DFT results

| compound | space group | case | theory | remark | result | experiment |
|---|---|---|---|---|---|---|
| SnSi7C8 | No. 160 | biaxially strained by -0.5% in the (0001) plane | GGA-PBE | - | volume per atom 11.1 Å3/atom | - |
| InGaAs2 | No. 115 | in the InGaSb2 lattice | DFT-LDA | - | isotropic shear modulus μ (Hill approximation) 25.89 GPa; modulus of elasticity (Hill average) 54.71 GPa; C11 56.65 GPa; C12 -1.99 GPa; C13 6.50 GPa; C33 49.67 GPa | - |
| Ti4PtNi3Si4 | No. 6 | biaxially strained by +2.4% in the (001) plane | CHGNet 0.3.0 (machine-learned potential) | - | strain-induced change in total energy 5.039 meV per atom; mean biaxial stress (tension positive) 2.267 GPa | - |
| Pb2Si3C4Ge | No. 160 | in the Sn2Si3C4Ge lattice | DFT-LDA | - | calculated bandgap 0.00 eV | - |
| CdTiH3F3 | No. 47 | under uniaxial strain of +1.2% in the [010] direction | revPBE | - | N(E) within ~0.2 eV of EF 0.127 states/eV per atom; spin polarisation in the vicinity of the Fermi level 73.41 %; max. atomic spin moment ms 0.376 μ_B | - |
| WMoS4 | No. 160 | - | r2SCAN+rVV10 | - | directionally averaged hole effective mass (harmonic mean) 0.628 m0 | - |
| Mg2SSe | No. 115 | - | PET-MAD-S 1.6 (machine-learned potential) | - | E_form -1.57 eV/atom | - |
| FeNiSbI | No. 156 | - | LAK | - | net magnetization 0.54 Bohr magnetons per atom | - |
| Ni2In-type BaH2 | - | - | DFT-LDA | - | calculated bandgap 1.51 eV | - |
| RuMn | No. 65 | - | GGA-PBE | not the ground state; doubtful | net magnetization 1.55 Bohr magnetons per atom | - |
| Nb5S8 | - | two-dimensional crystal | GGA-PBE | - | work function φ 5.95 eV | - |
| SnSiGe2 | No. 115 | - | HSEsol | - | calculated bandgap 0.55 eV | - |
| CsRbMnH6 | No. 216 | in the CsKMnH6 lattice | PET-OMat-S+D3(BJ) (machine-learned potential) | - | compression modulus 17 GPa | - |
| tetragonal Ag2HgI4 | - | - | revPBE+D3(BJ) | - | volume per atom 36.1 Å3/atom | volume 36.01 Å³/atom (diffraction) |
| Fe2Ni5 | No. 166 | - | MACE-MPA-0 (machine-learned potential) | - | C44 68.44 GPa; ν (Hill average) 0.319; longitudinal sound velocity vl (polycrystalline) 5.874 km s⁻¹; transverse elastic wave velocity in the polycrystal 3.027 km s⁻¹; elastic Debye temperature θD 449.4 K | - |
| marcasite-type FeP2 | - | biaxially strained by +3% in the (001) plane | MACE-MPA-0 (machine-learned potential) | - | strain-induced change in total energy 29.64 meV per atom; mean biaxial stress (tension positive) 11.99 GPa | - |